Calculated properties

alpha-NbO2 (space group I4_1/a, no. 88) by hybrid DFT (HSE06) => single-crystal elastic constant C33 410.4 GPa, single-crystal elastic constant C44 95.35 GPa, Poisson's ratio from the Hill-averaged bulk and shear moduli 0.320, longitudinal acoustic velocity (polycrystalline average) 7.953 km/s, transverse elastic wave velocity in the polycrystal 4.094 km/s, Debye temperature derived from elastic moduli 602.6 K; vs experiment: C33 388 GPa (single crystal, 293 K), C44 94 GPa (low-temperature phase (distorted rutile), at low temperature), Poisson's ratio 0.318 (tetragonal, 298 K, Hill average from single-crystal constants, ultrasonic pulse), longitudinal speed of sound 7.877 km/s (tetragonal, 298 K, Hill average from single-crystal constants, ultrasonic pulse), transverse speed of sound 4.041 km/s (tetragonal, 296 K, Hill average from single-crystal constants, ultrasonic pulse), Debye temperature 597 K (from elastic constants, from low-temperature ultrasonic elastic constants)
orthorhombic Pb4SSeTe2 (space group Imma, no. 74), +1.5% shear deformation between [010] and [001] by DFT-PBEsol => average electron effective mass 0.11 m0
monoclinic AsCuSe4 (space group C2/c, no. 15) by PET-OMAD-S (machine-learned potential) (remark: doubtful: it relaxed to a cell whose proportions differ from the given one's by over 8%) => energy per atom referenced to the C2/m structure 107.8 meV per atom
tetragonal Ag2Ta5W (space group P-4m2, no. 115) by EAM (force field) => bulk modulus K 196 GPa
tetragonal BaCaSb (space group P4/nmm, no. 129) by hybrid DFT (HSE06) => ΔE_f -0.93 eV/atom
C6H4BBrO2 (space group C2/c), -2.25% biaxial strain in the (001) plane by HSE06+D3 => unit-cell edge length a 10.43 angstrom, lattice parameter b 9.881 angstrom, cell parameter along the c axis 7.289 angstrom, ρ 2.003 g/cm³, average nearest-neighbour interatomic distance 1.243 angstrom, smallest first-neighbour distance of hydrogen 1.080 angstrom; vs experiment: C6H4BBrO2 (C2/c): a = 10.725, b = 10.068, c = 7.208 Å (120 K, X-ray diffraction, on the paper's own axes)
orthorhombic B4Mn (space group Immm, no. 71) by DFT (LDA) => net spin moment 0.09 Bohr magnetons per atom
triclinic C7H7FO4 (space group P-1, no. 2) by DD-PBE0 => calculated bandgap 5.50 eV
Pb4CdS4Te (space group I4/m) by DFT-PBEsol => atomic volume 26.1 Å³ per atom
Si (space group Pm-3m) by r²SCAN+rVV10 => density of states within about 0.2 eV of the Fermi energy 0.393 states/eV per atom
orthorhombic Mo3Ta (space group Immm, no. 71), +1% uniaxial strain parallel to [001] by DFT (r2SCAN) => atomic volume 16.3 Å³ per atom
orthorhombic MoNbS8W2 (space group Pmm2, no. 25) by GFN1-xTB (tight binding) => atomic volume 17.0 Å³ per atom
rocksalt SeSn, under biaxial strain of +1.5% in the (111) plane by DFT-PBEsol => unit-cell edge length a 5.975 angstrom, ρ 6.159 g/cm³, average nearest-neighbour interatomic distance 2.988 angstrom, smallest first-neighbour distance of selenium 2.988 angstrom, longest Se bond length in the first coordination shell 2.988 angstrom, relative change in the (111) interplanar spacing -1.624 %; vs experiment: unstrained SeSn (NaCl type, Fm-3m): a = 6.023 Å; unstrained SeSn (orthorhombic, Pnma): density 6.18 g/cm³
Ir3Si (space group I4/mcm), +1.5% biaxial strain in the (001) plane by DFT (r2SCAN) => relative change in the (001) interplanar spacing -1.317 %
cubic Ba2O6SbTb (space group Fm-3m, no. 225) by r²SCAN0 => highest spin moment of any atom 5.858 μ_B
rhombohedral NiPtSi2Ti2 (space group R3m, no. 160), uniaxial [11-20] strain of +2.4%, laterally clamped by hybrid DFT (HSE06) => strong-absorption edge at α = 10 × 10⁴ cm⁻¹ 1.937 eV, optical reflectivity at a wavelength of 589 nm 51.24 %, optical constant n at 589 nm 5.815, extinction coefficient κ (λ = 589 nm) 1.120, optical constant n at 193 nm 2.010, extinction coefficient κ (λ = 193 nm) 2.205
orthorhombic CsHgInSe2 (space group Cmme, no. 67) by DFT-PBEsol => calculated bandgap 0.00 eV
2H-MoSSe (space group P6_3mc, no. 186) by DFT (LDA) => ΔE_f -0.68 eV/atom
monoclinic BiBrCaO2 (space group C2/m, no. 12) by hybrid DFT (HSE06) => calculated bandgap 3.15 eV
monoclinic Ca2FeP2Ru3Si2 (space group Cm, no. 8) by mBEEF (remark: doubtful: it includes the strain energy of another functional's geometry) => ΔE_f -0.75 eV/atom
monoclinic HgO7V2Zn (space group C2, no. 5), C2 ordering, 33% unlike pairs by hybrid DFT (HSE06) => calculated bandgap 3.34 eV
C8H7ClO2Ru (space group P-1), +3% biaxial strain in the (001) plane by r²SCAN+D3(BJ) (remark: doubtful) => average electron effective mass 2.97 m0
orthorhombic AlAsGa3P3 (space group Pmm2, no. 25) by PET-MAD-S 1.6 (machine-learned potential) => Debye temperature derived from elastic moduli 408.3 K
Cr2P2O7 (space group P21/c), on the lattice of Co2P2O7 by DFT-PBEsol => net spin moment 0.73 Bohr magnetons per atom
Pb3SnTe4 (space group C2/m), +1% biaxial strain in the (001) plane by DFT-PBEsol => average electron effective mass 0.12 m0
orthorhombic AsGaP2Sb2 (space group Immm, no. 71), under an applied pressure of 10 GPa by MS-PBEl => density of states within about 0.2 eV of the Fermi energy 0.371 states/eV per atom
orthorhombic CaNb2O6Sr (space group Pmn2_1, no. 31), +2.25% uniaxial strain parallel to [010] by hybrid DFT (HSE06) => calculated bandgap 0.00 eV
orthorhombic Fe3Ni2Pd2Pt (space group Amm2, no. 38) by DFT-PBEsol => density of states within about 0.2 eV of the Fermi energy 0.813 states/eV per atom, spin polarisation of the electronic states near the Fermi level -61.29 %, highest spin moment of any atom 2.978 μ_B
trigonal C2SiV (space group P3m1, no. 156), +0.5% uniaxial strain parallel to [11-20] by MACE-MPA-0 (machine-learned potential) => E_strained − E_unstrained 0.199 meV per atom, uniaxial normal stress (compression negative) 1.157 GPa
monoclinic CdI3 (space group C2, no. 5), +2.4% biaxial strain parallel to (100), zero out-of-plane strain by mBEEF => hole effective mass (harmonic mean over directions) 1.823 m0, median energy of optical excitations 5.329 eV
monoclinic CrMoN2 (space group Cm, no. 8) by hybrid DFT (HSE06) => calculated bandgap 0.00 eV
orthorhombic Ir2Nb3Ti3 (space group Pmm2, no. 25) by PET-OMat-S (machine-learned potential) => atomic volume 16.6 Å³ per atom